Formula	Symmetry	System	Method	Remark	Computed smallest direct gap [eV]	experiment
orthorhombic CdMgS4Zn2	Amm2	+1.2% (010) biaxial strain	r2SCAN	-	2.377	-
orthorhombic HfTiO4 (hafnium titanate)	Pmmm	-	PBE0	-	4.132	-
3C-SiC	F-43m	+2.4% shear strain between [001] and [110]	r2SCAN	-	4.876	unstrained SiC (cubic, F-43m): smallest direct gap 6.0 eV (300 K)
PbFCl-type zirconium oxysulfide	-	-1% (001) biaxial strain	HSE06	-	1.552	-
SSeSn	-	freestanding sheet, keeping the TiSSe lattice	HSE03	-	1.833	-
Sr2AlNbO6	P4/mmm	+1.5% uniaxial strain along [100]	rev-vdW-DF2	-	1.062	-
tetragonal Ba2HfO6Zr	P4/mmm	keeping the Sr2HfZrO6 lattice	HSE06@PBE	-	5.419	-
monoclinic Al4GaSb5	Cm	-	r2SCAN	-	1.601	Al0.8Ga0.2Sb (alloy, F-43m): band gap 1.49 eV (300 K, cast ingot, p-type 8.6e17 to 2.8e18 cm-3, optical)
coesite (silica)	-	-	LDA	-	5.652	SiO2 (P42/mnm): optical gap 8.75 eV (single crystal, 290 K, optical absorption threshold)
HfSnO4	Pnc2	-	PBE0@PBE	-	5.227	-
cassiterite (tin dioxide)	-	+1.2% (110) biaxial strain	WC	-	0.314	unstrained SnO2 (P42/mnm): band gap 3.6 eV (300 K, optical)
CuPt-ordered AlAs2Ga	-	-	HSE06@PBE	-	1.606	-
rhombohedral Ga7Te10	R32	P = 8 GPa	HSE06@PBE	-	1.470	-
orthorhombic Sb2O3 (antimony(III) oxide)	Pccn	-	HSEsol	-	2.858	optical gap 3.3 eV (orthorhombic)
trigonal BrCdI	P3m1	-	PBE0@PBE	-	3.803	-
Ba2CuO2Cl	R-3m	+1% biaxial strain in the (0001) plane	LAK	-	2.669	-
Br5ClGeHg	-	freestanding sheet	PBE+D3	-	1.546	-
rhombohedral Mg3PbS4	R3m	-	HSE06	-	2.448	-
SnGeHf2O8	Cmm2	at 8 GPa	PBE	-	2.600	-
Ga3AlN4	P3m1	-	GW (G0W0 from PBE)	-	3.611	Ga3AlN4 (alloy, P63mc): band gap 3.95 eV (film, 106 nm, 300 K, spectroscopic ellipsometry)
T2-phase sodium niobate	-	(110)-plane biaxial strain: +2%, cell clamped out of plane	HSE06@PBE	-	3.620	unstrained NaNbO3 (Pbcm): smallest direct gap 4.45 eV (295 K, spectroscopic ellipsometry)
1T-hafnium diselenide	-	-0.8% (0001) biaxial strain	LDA (VWN)	doubtful: the gap is so narrow that the bands may be crossed or inverted	1.142	unstrained HfSe2 (1T, P-3m1): smallest direct gap 2.02 eV (reflectivity)
orthorhombic AsIn3P2	Imm2	-	PBEsol	-	0.209	-
Cd5S4Se	Cm	-	AM05	-	1.060	-
trigonal GaIn3N4	P3m1	-	r2SCAN	-	0.282	-
tetragonal BiO2ScTe	I4mm	-1% (110) biaxial strain	TASK	-	2.544	-
monoclinic SSeZr	C2/m	+0.75% [010] uniaxial strain	PBE+D3(BJ)	-	0.538	-
post-perovskite magnesium metagermanate	Cmcm	-	PBE0@PBE	-	5.245	MgGeO3 (Pbca): optical gap 5.68 eV (polycrystal, 295 K, diffuse reflectance)
tetragonal BTO	-	P = 7.5 GPa	GW (G0W0 from PBE)	-	3.583	BaTiO3 (tetragonal, P4mm) at ambient pressure: smallest direct gap 3.05 eV (single crystal, 298 K, from k^2 extrapolation, optical absorption edge)
2H-silver indium oxide	-	-	LDA	-	0.988	AgInO2 (3-layer polytype, R-3m): smallest direct gap 3.0 eV (powder, diffuse reflectance)
CaAl2HfO6	Imm2	-	mBJ	doubtful: the gap is so narrow that the bands may be crossed or inverted	0.071	-
GaInTe2	-	freestanding sheet	PBEsol+D3(BJ)	-	1.504	-